Computed values

Within WC, the magnesium titanium bromide MgTiBr6 [#148] (remark: without LO-TO splitting) is found to have a top zone-centre optical mode of 267 cm^-1.
Ta2Pd [I4/mcm] was studied in SOGGA (remark: without LO-TO splitting), where its top zone-centre optical mode equals 341 cm^-1.
Ga2PAs [P3m1] was studied in DFT-PBEsol (remark: without LO-TO splitting), where its top zone-centre optical mode equals 365 cm^-1.
the lanthanum titanium aluminum oxide La3TiAl2O9 [#164] was studied in MACE-MPA-0 (machine-learned potential) (remark: without LO-TO splitting), where its top zone-centre optical mode equals 738 cm^-1.
Within SevenNet-0 (machine-learned potential), Ga3Al3N5As [#25] (remark: doubtful: it relaxed to a cell whose proportions differ from the given one's by over 8%; without LO-TO splitting) is found to have a top zone-centre optical mode of 661 cm^-1.
Within r²SCAN+D3(BJ), C2H6O6 [#14] (remark: without LO-TO splitting) is found to have a top zone-centre optical mode of 3190 cm^-1. When it is measured, the highest zone-centre phonon is 3498 cm⁻¹ (295 K, polarized infrared reflectance).
Within DFT-PBEsol, the indium cobalt nickel selenide InCo4NiSe8 [#216] (remark: without LO-TO splitting) is found to have a top zone-centre optical mode of 287 cm^-1.
Within MACE-MPA-0 (machine-learned potential), NaAuCl4 [C2/c] (remark: without LO-TO splitting) is found to have a top zone-centre optical mode of 336 cm^-1.
Within DFT-r2SCAN, the magnesium gold antimonide MgAuSb [#216] (+2% biaxial strain in the (001) plane) (remark: without LO-TO splitting) is found to have a top zone-centre optical mode of 204 cm^-1.
Within PET-OMat-S (machine-learned potential), Ag2MgSiTe4 [#82] (remark: without LO-TO splitting) is found to have a top zone-centre optical mode of 327 cm^-1.
Within PET-OMat-S (machine-learned potential), the barium strontium mercury oxide Ba2SrHgO4 [#10] (remark: without LO-TO splitting) is found to have a top zone-centre optical mode of 441 cm^-1.
Hf5Al2N3 [R-3m] was studied in PET-MAD-S 1.6 (machine-learned potential) (remark: without LO-TO splitting), where its top zone-centre optical mode equals 546 cm^-1.